Calculated properties

formula & space group & system & method & remark & net moment [μB per atom] & measured \\
\hline
magnesium chromium vanadium telluride MgCr3VTe8 & R3m & - & optB88-vdW & - & 0.71 & - \\
CoZrO3 & R-3 & - & DFT (r2SCAN) & - & 0.60 & - \\
K4NiO4 & C2/m & on the lattice of Rb4NiO4 & DFT (PBEsol) & - & 0.22 & - \\
manganese cobalt germanide Mn2CoGe & P4/mmm & - & hybrid DFT (HSE06) & doubtful: it relaxed to a cell whose proportions differ from the given one's by over 8% & 2.57 & Mn2CoGe (F-43m): saturation moment per atom 0.7475 μB (polycrystal, 5 K, SQUID) \\
intermetallic Pt2NiZn & Pmmm & ferromagnetically ordered & r2SCAN-L & - & 0.29 & - \\
intermetallic CoCu3 & P4/nmm & - & BEEF-vdW & - & 0.38 & - \\
Fe2Co5Ni5 & C2/m & -1% biaxial strain in the (010) plane & DFT (r2SCAN) & - & 1.51 & - \\
PuCl3 & P63/m & - & SCAN+rVV10 & - & 1.25 & - \\
iron germanide Fe9Ge & C2/m & ε_[001] = +0.8%, uniaxial & DFT (r2SCAN) & - & 2.24 & - \\
intermetallic TiTaCo4Ir2 & Pmm2 & - & BEEF-vdW & - & 0.31 & - \\
C14H24N2NiO15P4 & C2/c & - & N12-SX & - & 0.03 & - \\
cubic PbVO3 & - & lattice parameters set to BaVO3 values & DFT (r2SCAN) & - & 0.20 & - \\
Sc2MnAlO6 & R3 & - & mBEEF & - & 0.40 & - \\
CaIrO3-type Fe2O3 & - & - & rMS-RPBEl & - & 1.92 & Fe2O3 (maghemite (γ)): saturation moment per atom 0.472 μB (0 K) \\
CoNi3Ag2 & P3m1 & - & N12 & - & 0.52 & - \\
copper zinc vanadium sulfide Cu2ZnVS4 & I-4 & - & DFT (PBEsol) & - & 0.12 & - \\
TiV3W8 & P-4m2 & - & MN15-L & doubtful & 0.24 & - \\
intermetallic Ta4Ru3Co & I4/mmm & - & DFT (r2SCAN) & - & 0.16 & - \\
magnesium scandium molybdenum oxide Mg2ScMoO6 & C2/m & - & DFT (PBEsol) & doubtful & 0.10 & - \\
PuSn & Fm-3m & - & DFT (PBEsol) & not the ground state; doubtful & 2.59 & - \\
C4H12Br4FeP & F-43m & 1.5 GPa & HSE06+D3 & - & 0.23 & - \\
intermetallic Mo4CrMn3 & P4/mmm & under biaxial strain of +2% in the (001) plane & mBEEF & doubtful & 0.60 & - \\
CrRuP & Pnma & at 5 GPa & DFT (r2SCAN) & - & 0.00 & - \\
C8H12Cl4N4O2V2 & P-1 & 0.5 GPa & r2SCAN+rVV10 & - & 0.06 & - \\